First-principles data

PBEsol gives half-Heusler IrMnSb in F-43m (+1.5% biaxial strain in the (111) plane) a lattice constant a of 6.060 Å, a density of 11.02 g/cm³, a mean distance to the nearest neighbour of 2.595 Å, a shortest distance from Mn to its first shell of neighbours of 2.586 Å, a longest distance from Mn to its first shell of neighbours of 2.636 Å and a strain normal to the (111) plane of -1.559 %. In the lab, unstrained IrMnSb (C1_b half-Heusler, F-43m) shows a = 6.164 Å (298 K).
PBEsol gives Fe3Ge in Pm-3m a volume of 12 Å³/atom. In the lab, Fe3Ge (P63/mmc) shows a volume of 12.21 Å³/atom (diffraction).